Calculated properties

crystal & space group & system & method & remark & result & experiment \\
\hline
As1 P1 Sn1 Zn1 & I212121, orthorhombic & - & DFT (r2SCAN) & - & calculated E_g (direct) 0.754 eV & - \\
Ga2 Se1 Te2 & R-3m, rhombohedral & - & rev-vdW-DF2 & without LO-TO splitting & highest-frequency Γ mode without LO–TO splitting 194 cm-1 & - \\
Br1 K1 & Pm-3m, cubic & - & DFT (r2SCAN) & - & mass per unit volume 3.146 g cm⁻³; nearest-neighbor distance averaged over all atoms 3.442 angstrom; lattice parameter a 3.975 angstrom; mean bond length between the K site and its 8 nearest neighbours 3.442 angstrom & Br1 K1 (cubic, Fm-3m): density 2.75 g/cm³ (specific gravity) \\
Co4NiSi10 & Immm & - & DFT (r2SCAN) & - & lattice parameter a 3.761 angstrom; unit-cell parameter b 5.316 angstrom; lattice constant c 18.83 angstrom; mass per unit volume 5.075 g cm⁻³; nearest-neighbor distance averaged over all atoms 2.290 angstrom; shortest Co nearest-neighbour distance 2.281 angstrom & - \\
Bi1 Sb1 Te3 & C2/m, monoclinic & C2/m order with 56% unlike pairs & PBEsol+D3(BJ) & - & atomic volume 30.9 Å³ per atom & - \\
Bi3 Eu1 & P4/mmm, tetragonal & +0.75% biaxial strain in the (001) plane & DFT-PBEsol & doubtful: the k-mesh, or the interpolation on it, may be too coarse & lattice parameter a 4.932 angstrom; lattice constant c 4.918 angstrom; nearest-neighbor distance averaged over all atoms 3.482 angstrom; shortest Bi nearest-neighbour distance 3.482 angstrom; maximum first-shell Bi–neighbour separation r_max 3.488 angstrom & - \\
ZrTi7Si8 & Amm2 & - & PET-OMat-S (machine-learned potential) & - & ΔE_f -0.54 eV atom⁻¹ & - \\
YTaO4 & P21 & +1.12% shear strain between [001] and [010] & DFT-PBE & - & calculated E_g (direct) 3.185 eV & unstrained YTaO4 (C2/c): band gap 5.0 eV (transmittance) \\
ordered AlAs0.75Sb0.25 & Pmm2, orthorhombic & - & GFN1-xTB (tight binding) & without LO-TO splitting & highest-frequency Γ mode without LO–TO splitting 358 cm-1 & - \\
Cd1 Li1 & Pm-3m, cubic & - & DFT-PBE & doubtful & avg. Fermi velocity v_F 10.98 10⁵ m/s & - \\
Co1 Ni2 Pt1 & R-3m, rhombohedral & - & PET-OMat-S (machine-learned potential) & - & compression modulus 211 GPa & - \\
In1 Li1 S2 & P3m1, trigonal & - & DFT-PBEsol & - & atomic volume 22.4 Å³ per atom & In1 Li1 S2 (Pna21): volume 22.43 Å³/atom (diffraction) \\
Fe1 Ni1 O4 Y1 & P-1, triclinic & - & PBE+U & - & atomic volume 12.7 Å³ per atom & - \\
Ni6 O8 Sn1 & Cc, monoclinic & - & PBE+U & - & ΔE_f -0.86 eV atom⁻¹ & - \\
Ga3AsSb2 & P3m1 & +3.6% uniaxial strain along [1-100] & DFT (LDA) & - & atomic volume 26.4 Å³ per atom & - \\
Ge2 Ir1 Pt1 & Pmn21, orthorhombic & +1.6% biaxial strain in the (001) plane & PET-OMat-S (machine-learned potential) & - & strain energy 6.847 meV atom⁻¹; average of the two in-plane principal stresses (tension taken as positive) 4.085 GPa & - \\
C2 Si1 Ti1 & P3m1, trigonal & +1% biaxial strain in the (0001) plane & DFT-PBEsol & - & strain energy 2.674 meV atom⁻¹; average of the two in-plane principal stresses (tension taken as positive) 3.718 GPa & - \\
face-centered cubic Ru & - & - & DFT-PBEsol & doubtful & C12 246.8 GPa & - \\
As1 Fe2 O5 & Imma, orthorhombic & - & DFT-PBE & - & magnetic moment 0.00 μB per atom & - \\
Bi4 Sb5 V5 & P4/n, tetragonal & - & DFT-PBE & - & magnetic moment 0.00 μB per atom & - \\
wurtzite AlAs & - & - & DFT (LDA) & - & atomic volume 22.3 Å³ per atom & AlAs (F-43m): volume 22.67 Å³/atom (diffraction) \\
HfNCl & R-3m & +2.4% biaxial strain in the (0001) plane & PBE+D3(BJ) & - & atomic volume 17.5 Å³ per atom & - \\
perovskite-type RbNbO3 & Amm2, orthorhombic & - & DFT (LDA) & doubtful: it includes the strain energy of another functional's geometry & ΔE_f -2.83 eV atom⁻¹ & - \\
In5Bi3 & R3m & on the lattice of Bi3Sb5 & PBE+D3(BJ) & - & density of states within about 0.2 eV of the Fermi energy 0.558 states/eV per atom & - \\